Computed values

Formula  Symmetry  Case  Theory  Remark  Result  measured
In3O4  Fd-3m, no. 227  -  PBE  -  crystallographic density Dx 6.562 g cm⁻³; mean nearest-neighbour distance 2.227 Å; unit cell dimension a 9.386 Å; mean radius of the first coordination shell around the indium site 2.237 Å  -
Ba2SrZr3O9  Pmm2, no. 25  -  MACE-MPA-0 (machine-learned potential)  -  frequency of the lowest Γ-point optical mode (negative values denote imaginary frequencies) 51.44 cm-1  -
Nb2P5  Pnma, no. 62  (001) in-plane biaxial strain of -0.5%  SevenNet-0 (machine-learned potential)  -  energy relative to the unstrained structure 0.475 meV per atom; average in-plane stress (tensile positive) -0.949 GPa  -
NbWS2Se2  P-6m2, no. 187  biaxially strained by +2% in the (0001) plane, cell otherwise fixed  RPBE  -  DOS near EF (about ±0.2 eV) 0.519 states/eV per atom  -
MgY2Te4  P-6m2, no. 187  (0001) in-plane biaxial strain of +2%  revPBE  doubtful: the result may have an error that comes from the set-up or the analysis  average electron effective mass 1.13 m_e  -
HfSiC2  P63mc  -  PET-OMat-S+D3(BJ) (machine-learned potential)  -  bulk modulus 167 GPa  -
NiPS3  C2/m, no. 12  uniaxial ε_[100] = +1%, ε⊥ = 0  PBE+D3(BJ)  -  mean nearest-neighbour distance 2.116 Å; shortest S nearest-neighbour distance 2.041 Å; largest S–ligand distance in the first coordination shell 2.047 Å  -
K2TaCl6  Fm-3m, no. 225  at a pressure of 1 GPa  PBEsol  -  cell volume per atom 24.7 Å³ per atom  K2TaCl6 (Fm-3m) at ambient pressure: volume = 27.72 Å³/atom (293 K, diffraction)
tetragonal YPO4  -  shear strain of +6.75% between the [100] and [001] directions  SCAN  -  calculated band gap Eg 6.51 eV  unstrained YPO4 (I41/amd): optical gap = 8.55 eV (powder, 7 K, exciton peak in VUV luminescence excitation spectrum)
ordered Ge0.75Sn0.25O2  C2/m, no. 12  -  PBEsol  without LO-TO splitting  highest phonon wavenumber at q = 0 (without LO–TO splitting) 792 cm-1  -
Sn2Ge7Pb3  P3m1  -  MACE-MPA-0 (machine-learned potential)  -  cell volume per atom 29.6 Å³ per atom  -
LiNb2AgO6  R32, no. 155  -1% [0001] uniaxial strain  PBEsol  -  average transverse strain 0.347 %  -
PbSi2Ge3  Cm  -  PBE  -  DOS near EF (about ±0.4 eV) 0.117 states/eV per atom  -
RuIrSi4  R-3m, no. 166  -  MACE-MPA-0 (machine-learned potential)  doubtful: it relaxed to a cell whose proportions differ from the given one's by over 8%; without LO-TO splitting  highest phonon wavenumber at q = 0 (without LO–TO splitting) 329 cm-1  -
Au3Br2I  I4/mmm  -  PBE+D3  doubtful: it includes the strain energy of another functional's geometry  E_f 0.02 eV/atom  -
ZrGe2SiO8  C2, no. 5  -  RPBE  -  calculated band gap Eg 4.69 eV  -